| crystal | symmetry | system | theory | remark | result | expt. |
|---|---|---|---|---|---|---|
| Pb | - | (0001) film, about 12 Å thick, with Na for the outermost Pb | PW91 | - | calculated Eg 0.00 eV | - |
| AuIn2 | P4/nmm | - | PET-OMat-S (machine-learned potential) | doubtful: it relaxed to a cell whose proportions differ from the given one's by over 8% | E_form -0.08 eV/atom | AuIn2 (Fm-3m): formation enthalpy = -18 kcal/mol (298.15 K) |
| CdSiCTe | R3m, #160 | substitutional aluminum impurity at the cadmium site, on 1 of 7 sublattice sites | r²SCAN | - | electronic density of states near the Fermi level (within about 0.4 eV) 0.172 states/eV per atom | - |
| WMoSe3Te | Pmc21 | - | optB88-vdW | - | average electron effective mass 0.92 m0 | - |
| SiP | - | sheet | GGA-PBEsol | doubtful: it includes the strain energy of another functional's geometry | E_form -0.13 eV/atom | - |
| L12 PtAu3 | Pm-3m | (111) surface, 4.7 Å film | GGA-PBEsol | - | surface formation energy 1.25 J m-2 | - |
| orthorhombic platinum monosilicide | - | - | LDA | doubtful: it includes the strain energy of another functional's geometry | E_form -0.73 eV/atom | formation enthalpy = -120 kJ/mol, or -0.62 eV/atom (298.15 K) |
| Ta2NbC3 | I4/mmm | (001) surface, 13.3 Å film | GGA-PBEsol | - | surface formation energy 1.66 J m-2 | - |
| wurtzite BP | P63mc | (11-20) surface, 8.0 Å film | PET-OMat-S (machine-learned potential) | - | surface formation energy 1.70 J m-2 | - |
| ordered PbS0.75Se0.25 | P4/mmm, #123 | substitutional phosphorus impurity at the sulfur site (site 1 of 2), on 1 of 12 sublattice sites | GGA-PBE | - | calculated energy gap between occupied and unoccupied states 0.000 eV | - |
| tungsten(IV) sulfide (WS2) | - | neutral sulfur antisite on the tungsten site in a sheet, 36 atoms per supercell | HSE06 | - | calculated energy gap between occupied and unoccupied states 0.873 eV | - |
| LaTiNO2 | I2_12_12_1, #24 | substitutional zirconium impurity at the lanthanum site, on 1 of 6 sublattice sites | r²SCAN | - | substitution energy 1.88 eV | - |